Computed values

Formula, Symmetry, Case, Functional, Remark, Result, expt.
gallium nitride, P42/mnm, -, r2SCANh, -, calculated band gap E_g 3.0 eV, "GaN (hexagonal (C6v)): band gap = 3.5 eV (single crystal, direct)"
Ca-Pd-Sn compound CaPd2Sn, P4/mmm, -, HSE, -, "stiffness matrix element C13 70.58 GPa; stiffness matrix element C33 110.1 GPa; stiffness matrix element C44 18.82 GPa; Poisson's ratio ν_H in the Hill approximation 0.371; longitudinal sound velocity v_l (polycrystalline) 3.894 km/s; speed of sound (shear waves, polycrystal) 1.765 km/s", -
Pb4 S3 Se2 Sr1, Immm, -, GAM, -, m_h* (harmonic average over directions) 0.253 m_e; mixing enthalpy with respect to Immm SrPb4Se5 and Immm SrPb4S5 20.24 meV atom⁻¹, -
zinc cadmium selenide (ZnCd5Se6), C2, -, r²SCAN, -, mixing enthalpy with respect to P6222 ZnSe and P6222 CdSe 6.250 meV atom⁻¹, -
hexagonal lanthanum oxide, -, +3% uniaxial strain parallel to [11-20], r²SCAN, -, mean transverse strain ε_trans -1.154 %, -
sodium nickel selenide (Na2Ni3Se4), Fmmm, -, r²SCAN, -, volume 20 Å^3/atom, -
SnTi2Te6, C2/m, -, GGA-PBEsol, doubtful, density of electronic states g(E) within roughly 0.2 eV on either side of the Fermi level 0.486 states/eV per atom, -
calcium gallium oxide (Ca3GaO), Pm-3m, -, DFT-LDA, -, volume 20 Å^3/atom, -
gallium aluminum phosphide (GaAl4P5), I-4m2, -, GGA-PBEsol, without LO-TO splitting, highest optical phonon frequency at Γ 474 1/cm, -
HgCN2, I-42d, -, PET-OMat-S (machine-learned potential), -, volume 18 Å^3/atom, HgCN2 (P21/c): volume = 15.25 Å³/atom (diffraction)
Ni2CuPb, I4/mmm, -, vdW-DF3-opt2, -, density of electronic states g(E) within roughly 0.2 eV on either side of the Fermi level 0.618 states/eV per atom; average Fermi velocity 4.824 10⁵ m/s, -
lithium copper titanium telluride (LiCu3TiTe4), P-43m, -, rev-vdW-DF2, -, formation enthalpy -0.4 eV/atom, -
scandium oxyorthosilicate, I41/amd, -, HSE06+BSE, -, binding energy E_b of the lowest-energy direct exciton 0.740 eV; E_opt (first bright exciton) 3.879 eV; index of refraction n at a wavelength of 589 nm accounting for electron-hole attraction 1.888, "Sc2SiO5 (monoclinic C2/c): refractive index = 1.86 (single crystal, greatest principal value)"
O6 P2 Ra1, P-31m, -, PET-MAD-S 1.6 (machine-learned potential), -, lowest optical phonon frequency at Γ (imaginary shown as negative) 76.42 1/cm, -
zirconium palladium antimonide (Zr2PdSb3), P-4m2, (001) plane strained biaxially by +1.5%, SCAN, -, volume 22 Å^3/atom, -
Mo-Co compound MoCo3, Pm-3m, -, OFR2, -, magnetization M 0.2 μB/atom, -
Cd1 Mg1 S1 Se2 Zn1, Cc, "+1.5% strain along [010], no Poisson relaxation", GGA-PBEsol, -, E(ε) − E(0) 1.496 meV atom⁻¹; uniaxial normal stress (compression negative) 1.308 GPa, -
CdZrZn2, P4/mmm, -, r²SCAN, -, "(ρλ)_ab 11.11 10⁻¹⁶ Ω m²; bulk resistivity × MFP, c direction 13.56 10⁻¹⁶ Ω m²", -
tungsten titanium nitride (W3TiN4), Pm, -, HISS+SOC, -, calculated band gap E_g 0.0 eV, -
W-Mo-Ru-Ir compound W2Mo4RuIr, Pmmm, -, optPBE-vdW, -, volume 16 Å^3/atom, -
brownmillerite Sr2In2O5, -, "(100) plane strained biaxially by +2.4%, remaining dimensions unchanged", GGA-PBEsol, doubtful, mean clamped-ion dielectric constant 4.399; directionally averaged long-wavelength refractive index 2.097, -
S3 Se1 Zn4, P-4m2, pressurized to 16 GPa, CHGNet 0.3.0 (machine-learned potential), without LO-TO splitting, highest optical phonon frequency at Γ 366 1/cm, -
Ag3 Cl4 Cs2 I2 Li1, P1, -, GGA-PBEsol, doubtful, m_h* (harmonic average over directions) 1.986 m_e, -
Zr4PdAg, Cmmm, -, r²SCAN, -, volume 21 Å^3/atom, -
Hf1 Pt1 S3 Te1, P3m1, -, r²SCAN, -, calculated band gap E_g 0.4 eV, -
strontium magnesium copper arsenide (Sr3Mg2Cu2As4), P-3m1, -, vdW-DF3-opt1, -, volume 23 Å^3/atom, -
La3AuN3, P4/mmm, -, GGA-PBEsol, without LO-TO splitting, highest optical phonon frequency at Γ 600 1/cm, -
Ta-Zn compound TaZn7, Fm-3m, -, PET-OMat-S (machine-learned potential), -, volume 15 Å^3/atom, -
Li6Cl2I3Br, P1, -, PET-OMAD-S (machine-learned potential), -, "speed of sound (shear waves, polycrystal) 1.386 km/s; Debye temperature (elastic) 156.5 K", -
Hg3SeTe2, I-4m2, -0.75% uniaxial strain along [100], BEEF-vdW, -, E(ε) − E(0) 0.181 meV atom⁻¹; uniaxial normal stress (compression negative) -0.223 GPa, -
Zn3STe2, Imm2, -, GGA-PBEsol, -, volume 25 Å^3/atom, -
titanium tin platinum sulfide (TiSnPtS6), P3m1, "[1-100], [11-20] shear strain component = +5.4%", r2SCAN+D3(BJ), -, lowest optical phonon frequency at Γ (imaginary shown as negative) 22.37 1/cm, -